Simulation summary

formula, space group, case, theory, remark, result, experiment
KAu₃Sn₃, Pmmn, -, DFT-r2SCAN, -, shear modulus 19 GPa; Young's modulus 53 GPa, -
(101) Dy₂PtAl₄Si₂ surface, I4/mmm, -, DFT-r2SCAN, -, work function 3.95 eV, -
Ta, Im-3m, no spin, DFT-r2SCAN, -, energy of formation 0.00 eV/atom, -
Ag6ScF12, R-3, -, r2SCAN+rVV10, -, density 5.57 g/cm³; energy above competing phases 22 meV/atom; cohesive energy 3.68 eV/atom, -
Ge₃As₂Te₆, R3̄m, -, r2SCAN+rVV10, -, energy of formation -0.01 eV/atom, -
In₂SnBr₆, R3, -, r2SCAN+rVV10, -, shear modulus 4 GPa; Young's modulus 11 GPa, -
chalcopyrite MgSiAs₂, I4̄2d, -, r2SCAN+rVV10, -, shear modulus 32 GPa; Young's modulus 82 GPa, -
Sc₅Hf₃N₈, R3̄m, -, "r2SCAN, for its lowest face", -, surface energy 1.56 J/m²; work function 2.00 eV, -
Ba₃MgTaNbO₉, P3m1, -, DFT-HSE06, -, calculated band gap 4.52 eV, -
SrCd₂P₂, P3̄m1, -, DFT-HSE06, -, "complexity factor of the holes in HSE06 1.1; hole mass in HSE06, in the lightest direction 0.41 mₑ; hole mass in HSE06, in the heaviest direction 0.68 mₑ; least vertical distance from the holes' band to the next, near its edge, in HSE06 0.04 eV; assured complexity factor of the holes in HSE06 1.1; assured density-of-states mass of the holes in HSE06 0.51 mₑ", -
Ag₂GaAlTe₄, I4̄, -, r2SCAN+rVV10, -, volume 30.3 Å³/atom, -
AgZn2GaO4, I-42m, -, DFT-HSE06, -, calculated least direct gap 1.94 eV, -
Sb₂F₇, P2₁/m, -, r2SCAN+rVV10, -, shear modulus 13 GPa; Young's modulus 33 GPa, -
Sr3La(CN2)2F5, P1, -, r2SCAN+rVV10, -, bulk modulus 58 GPa, -
Ca₂InPN₄, I4̄, -, DFT-r2SCAN, -, volume 13.7 Å³/atom, -
Y3BiO, Pm-3m, -, r2SCAN+rVV10, -, energy of formation -1.49 eV/atom, -
Ca₂HfO₄, Pbca, -, "an estimate of Ce³⁺'s light (PBEsol ΔSCF and a learned potential's force constants, scaled to measurement)", -, estimated energy of Ce³⁺'s 5d-4f emission 2.89 eV, -
(0001) LiNiBO₃ surface, P6̄, -, r2SCAN+U, -, surface energy 1.16 J/m2, -
(100) AgAuSe₄ surface, P2₁/m, -, DFT-r2SCAN, -, ionization energy 5.02 eV, -
perovskite YGaO3, Pnma, -, DFT-r2SCAN, -, hole self-trapping energy 0.551 eV; depth of the self-trapped hole's level 1.80 eV, -
scheelite CaWO₄, -, -, DFT-HSE06, -, volume 13.2 Å³/atom, "volume 13.02 Å³/atom (298 K, diffraction)"
Zr₇O₁₁N₂, P1, substitutional Mo on the Zr site (Mo_Zr), the study of a defect in HSE06 (with r2SCAN's lattice and size correction), -, "defect's donor level by HSE06, below the conduction-band bottom 1.58 eV; defect's acceptor level by HSE06, above the valence-band top 2.99 eV; defect's deepest level by HSE06, from the nearer band edge 1.88 eV", -
W₁₈O₄₉, P2/m, -, r2SCAN+U, -, volume 13.2 Å³/atom, volume 13.13 Å³/atom (diffraction)
Mg3Ag2, R-3m, (11-20) surface, DFT-r2SCAN, -, surface energy 0.87 J/m2, -
corundum-type Mg4Ta2O9, P-3c1, -, DFT-r2SCAN, -, bulk modulus 163 GPa, -
ordered Mg₀.₅Hg₀.₅Se, Pmn2₁, -, r2SCAN+rVV10, -, volume 27.4 Å³/atom, -
(101) Zr₄CuP surface, P4/mcc, -, DFT-r2SCAN, -, work function 3.43 eV, -
Dy2B4O9, P-1, -, DFT-r2SCAN, -, bulk modulus 168 GPa, -
Ta2Nb5Ir, I4/mmm, -, DFT-r2SCAN, -, shear modulus 79 GPa; Young's modulus 212 GPa, -
ZnBeSi₂N₄, I4̄, -, "RPA on RPBE's orbitals, for r2SCAN's lowest face", -, surface energy by the RPA 2.52 J/m², -
Li₁₂PtPa₃Se₁₆, C2, -, DFT-r2SCAN, the magnetic order is undecided, largest atomic moment 0.24 μB; magnetisation 0.02 T; lead of parallel spins over the best other order -6 meV per magnetic atom, -
(311) ordered Mg₀.₅Cd₀.₅Ag surface, Fm3̄m, -, DFT-r2SCAN, -, surface energy 1.04 J/m2, -